In4NAs3 [R3m], (10-10) in-plane biaxial strain of +2.4% | PET-OMAD-S (machine-learned potential) | mean atomic volume: 25 Å^3/atom
HFeO2 [C2/c] | GGA-PBEsol | mean atomic volume: 9 Å^3/atom; vs expt.: HFeO2 (Cmc21): volume 9.32 Å³/atom (diffraction)
Au3Ag2In2Sn3 [Pm] | SevenNet-l3i5 (machine-learned potential) | mean atomic volume: 23 Å^3/atom
BaCuInH6 [F-43m] | PET-OMat-S (machine-learned potential) | mean atomic volume: 13 Å^3/atom